Calculated properties

In4P2AsSb (P3m1), -3% biaxial strain in the (0001) plane; vdW-DF2; volume: 30.8 Å³/atom
MgCd2Te3 (P-3m1); r2SCAN+D3(BJ); volume: 27.0 Å³/atom
ordered Mo0.25W0.75 (Immm); r2SCAN+SOC; volume: 15.9 Å³/atom
rhombohedral Sb2Te3 (R-3m), +0.8% uniaxial strain along [1-100]; r2SCAN+rVV10; volume: 33.0 Å³/atom [lab value: unstrained Sb2Te3 (R-3m): volume 31.24 Å³/atom (diffraction)]
MgCdHgTe3 (P3m1); GGA-PBEsol; volume: 34.1 Å³/atom
NaPt2Se3 (R-3m); r2SCAN meta-GGA; volume: 23.1 Å³/atom
Ca6ZrS8 (Fm-3m); optB88-vdW; volume: 23.9 Å³/atom
AlB4N5 (I-4m2), at 10 GPa; TM; volume: 6.5 Å³/atom
Ca2NH (R3m); GGA-PBEsol; volume: 15.9 Å³/atom [lab value: Ca2NH (Fd-3m): volume 16.28 Å³/atom (293 K, diffraction)]
T′-La2CuO4, +1% biaxial strain in the (001) plane; vdW-DF3-opt1; volume: 14.4 Å³/atom [lab value: unstrained La2CuO4 (Cmce): volume 13.58 Å³/atom (diffraction)]
Sr2SnO4 (Cmce), -3% biaxial strain in the (100) plane; MACE-MPA-0+D3(BJ) (machine-learned potential); volume: 14.5 Å³/atom
Co2VSi3 (P-4m2); GGA-PBEsol; volume: 12.8 Å³/atom
GeO (P213); GGA-PBEsol; volume: 14.1 Å³/atom
ordered SrS0.2Se0.8 (I4/mmm), at 2 GPa; r2SCAN meta-GGA; volume: 29.0 Å³/atom
ordered Mg0.75Zn0.25S (P4/mmm); GGA-PBEsol; volume: 17.0 Å³/atom
Cu8Ge (I4/mmm); r2SCAN+D3(BJ); volume: 11.6 Å³/atom
MgRuAgSi (F-43m); SCAN; volume: 14.2 Å³/atom
Ag2ZnPbS4 (I-4), -0.5% biaxial strain in the (001) plane; r2SCAN+rVV10; volume: 23.3 Å³/atom
Rb2PdBr4 (I4/mmm); HSE06 hybrid DFT; volume: 39.1 Å³/atom
PbSe2 (I4/mcm), -0.75% biaxial strain in the (001) plane; r2SCAN meta-GGA; volume: 27.1 Å³/atom
Hf3Si2 (P4/mbm); r2SCAN meta-GGA; volume: 17.9 Å³/atom
Al5P2AsSb2 (R3m), -1% biaxial strain in the (0001) plane; GGA-PBEsol; volume: 23.9 Å³/atom
GaB4P5 (R3m); TM; volume: 12.9 Å³/atom
In3BP3As (Amm2); optB86b-vdW; volume: 22.7 Å³/atom
Ta3Mo5 (Fmmm); EAM (force field); volume: 16.4 Å³/atom
MgIn2 (P-62m); r2SCAN meta-GGA; volume: 24.4 Å³/atom
ordered Hf0.5Zr0.5B (P4/mmm); DFT-LDA; volume: 13.7 Å³/atom
AsBi3P2 (Cm); r2SCAN+D3(BJ)-ATM; volume: 28.3 Å³/atom
AlB2 (P6/mmm); r2SCAN+SOC; volume: 8.5 Å³/atom
ZnCdGa4O8 (C2/m); HISS; volume: 10.6 Å³/atom
InAlGa2P4 (Amm2); r2SCAN+D4; volume: 21.4 Å³/atom
Cu2CaSiSe4 (I-42m); optB88-vdW; volume: 23.6 Å³/atom